DFT results

| Crystal | Symmetry | System | Functional | Remark | Result | experimental value |
|---|---|---|---|---|---|---|
| As2Sb2SeSTe4 | P2/m | - | r²SCAN+D4 | doubtful: it includes the strain energy of another functional's geometry | ΔEf -0.11 eV/atom | - |
| SrFe2S4 | I4/m | - | DFT-HSE06 | - | wavenumber of the lowest-lying optical phonon at the Brillouin zone centre (negative if imaginary) -64.91 cm⁻¹ | - |
| Ru4Zr3Ge | Im-3m | - | DFT-PBEsol | - | ΔEf -0.61 eV/atom | - |
| PtNiSi4 | R-3m | - | PET-OMat-S (machine-learned potential) | - | K0 136 GPa | - |
| Cu2InGaO4 | P-6m2 | - | DFT-HSE06 | - | calculated Eg 1.83 eV | - |
| Ti2Ni3Pd3 | C222 | - | PET-OMat-S (machine-learned potential) | - | atomic volume 13.5 Å³ per atom | - |
| RbSnScF6 | P1 | - | DFT-PBEsol | doubtful | a 5.146 Å | - |
| KCsS | P63/mmc | - | DFT-PBEsol | without LO-TO splitting | top zone-centre optical mode 163 cm⁻¹ | - |
| CaIn4Bi2 | C2/m | - | DFT-PBEsol | - | volumetric mass density 7.970 g/cm^3; mean NN distance 3.227 Å; a 11.11 Å; b lattice parameter 4.461 Å; unit-cell parameter c 7.906 Å; angle β between the conventional lattice vectors a and c 102.7 degrees | - |
| Tl2Se | P-3m1 | fixed In2Se cell | DFT-PBEsol | without LO-TO splitting | top zone-centre optical mode 123 cm⁻¹ | - |
| RbNa2YCl6 | R3 | - | DFT-r2SCAN | - | directionally averaged hole effective mass (harmonic mean) 3.780 m_0; G_VRH 7.27 GPa; Young's modulus (Voigt–Reuss–Hill average) 19.21 GPa; elastic constant C11 28.00 GPa; elastic constant C12 15.19 GPa | - |
| Zr2TiAu | P42/mmc | - | PET-MAD-S 1.6 (machine-learned potential) | without LO-TO splitting | top zone-centre optical mode 267 cm⁻¹ | - |
| Ge6SiC | R3m | -0.5% uniaxial deformation along [0001] | DFT-r2SCAN | - | avg. transverse strain εT 0.080 % | - |
| In2SSe2 | Imm2 | - | DFT (LDA) | - | effective mass of electrons 0.10 m_0 | - |
| BaGaSiF | P4/nmm | fixed BaAlSiF cell | DFT-r2SCAN | doubtful | density of electronic states g(E) within roughly 0.2 eV on either side of the Fermi level 0.097 states/eV per atom | - |
| K2NiF4-type Ba2SnO4 | - | - | SOGGA11-X | - | calculated Eg 6.39 eV | - |
| Pb3CdSe2Te2 | R3m | - | PET-MAD-S 1.6 (machine-learned potential) | - | atomic volume 39.5 Å³ per atom | - |
| Zr6Sn2O | Fm-3m | - | DFT-r2SCAN | - | atomic volume 20.1 Å³ per atom | - |
| ordered Cd0.6Zn0.4Te | R3m | -1.5% uniaxial deformation along [11-20] | DFT-HSE06 | - | atomic volume 32.6 Å³ per atom | - |
| Ga6SbAs5 | Cm | - | PET-OMAD-S (machine-learned potential) | - | polycrystalline longitudinal sound velocity 4.264 km s⁻¹; vt (polycrystal) 2.378 km s⁻¹; Debye characteristic temperature from elastic data 273.5 K | - |
| YTiN2 | R-3m | - | r²SCAN+D3(BJ)-ATM | - | atomic volume 11.6 Å³ per atom | - |
| TaRhPtCu | F-43m | - | DFT-PBEsol | - | atomic volume 14.5 Å³ per atom | - |
| PdInSb | P3m1 | - | DFT-r2SCAN | - | calculated Eg 0.00 eV | - |
| LaMnAsO6 | P312 | fixed LaMnSbO6 cell | DFT-PBEsol | - | wavenumber of the lowest-lying optical phonon at the Brillouin zone centre (negative if imaginary) 100.5 cm⁻¹ | - |
| Al5PAs2Sb2 | Imm2 | - | mTASK | - | calculated smallest valence-to-conduction band gap at the same k-point 2.185 eV | - |
| MgCdSnSeS2 | Cm | - | PET-OMat-S (machine-learned potential) | - | K0 55 GPa | - |
| Ir3Pb2Al | P4/mmm | - | DFT-PBEsol | without LO-TO splitting | top zone-centre optical mode 328 cm⁻¹ | - |
| Zn3AsCl3 | Pm | - | DFT-PBEsol | - | K0 27 GPa | - |
| ordered Zr1.5Ti1.5Te2 | Amm2 | +1% uniaxial deformation along [100] | r²SCAN-L | doubtful | density of electronic states g(E) within roughly 0.2 eV on either side of the Fermi level 0.521 states/eV per atom | - |
| rock-salt HfC | - | +1.5% uniaxial deformation along [110] | DFT-r2SCAN | - | atomic volume 12.6 Å³ per atom | - |
| SnInAsSe | P3m1 | - | DFT (LDA) | doubtful: it includes the strain energy of another functional's geometry | ΔEf -0.25 eV/atom | - |
| D022 NbPd3 | I4/mmm | biaxially strained by -1% in the (110) plane | DFT-PBEsol | - | atomic volume 14.8 Å³ per atom | unstrained NbPd3 (I4/mmm): volume = 14.90 Å³/atom (diffraction) |